DFT results

Crystal, Space group, System, experiment, Method, Remark, Result
palmierite-type Sr3P2O8, -, under uniaxial strain of -1% in the [11-20] direction, -, MACE-MPA-0+D3(BJ) (machine-learned potential), -, "energy relative to the unstrained cell 0.461 meV/atom; uniaxial stress, positive in tension -1.151 GPa"
Pb2ZrSnO6 (lead zirconium tin oxide), "Amm2, orthorhombic", "(100) biaxial strain, ε = -1.5%", -, PBEsol, -, volume 13.8 Å³/atom
Cu5CdO6 (copper cadmium oxide), "Cm, monoclinic", -, -, PBEsol, -, energy of formation -0.53 eV/atom
A7 antimony, -, at a pressure of 4 GPa, Sb (R-3m) at ambient pressure: volume 30.20 Å³/atom (diffraction), PET-OMAD-S (machine-learned potential), -, volume 27.4 Å³/atom
NbNO, "I4_1md, tetragonal", -, NbNO (P21/c): volume 10.65 Å³/atom (diffraction), PBEsol, -, volume 12.9 Å³/atom
Cd3ZnSe4, Pc, -, -, PBEsol, -, mean electron mass 0.06 m_e
CrCoCl3Br3, R3, -, -, rev-vdW-DF2, -, volume 23.0 Å³/atom
Ir7Ni, C2/m, +1.2% biaxial strain in the (100) plane, -, PBEsol, -, "density of states within about 0.2 eV of the Fermi level 1.128 states/eV per atom; energy relative to the unstrained cell 9.347 meV/atom; mean in-plane stress, positive in tension 8.825 GPa"
MnRh, Pm-3m, +2% biaxial strain in the (001) plane, -, PBEsol, -, net moment 2.03 μB/atom
Co3Pb2S2 (cobalt lead sulfide), "R-3m, rhombohedral", -, -, AM05, -, density of states within about 0.2 eV of the Fermi level 0.709 states/eV per atom; spin polarisation near the Fermi level 29.58 %; largest spin moment on one atom 0.263 μB
HfZrTi2O8 (hafnium zirconium titanium oxide), "Pm, monoclinic", -, -, PBE, -, energy of formation -3.20 eV/atom
YIn2GaO6, R3, -2% uniaxial strain along [1-100], -, PBE, doubtful, hole mass (harmonic mean over directions) 1.776 m_e
Sn2Sb2O5, P-3m1, on the lattice of Ge2Sb2O5, -, rVV10, -, density of states at the Fermi level 0.114 states/eV per atom
tungsten disulfide, "P6_3/mmc, hexagonal", "(0001)-plane biaxial strain: +2.4%, cell clamped out of plane", -, PET-MAD-S 1.6+D3(BJ) (machine-learned potential), -, "energy relative to the unstrained cell 21.39 meV/atom; mean in-plane stress, positive in tension 7.680 GPa"
InLiO (indium lithium oxide), "P4/mmm, tetragonal", "(110) biaxial strain, ε = +0.8%", -, LDA, without LO-TO splitting, top optical phonon 375 cm-1
tin dioxide, "P6_3/mmc, hexagonal", -, SnO2 (P42/mnm): volume 11.92 Å³/atom (diffraction), PBEsol, -, volume 29.0 Å³/atom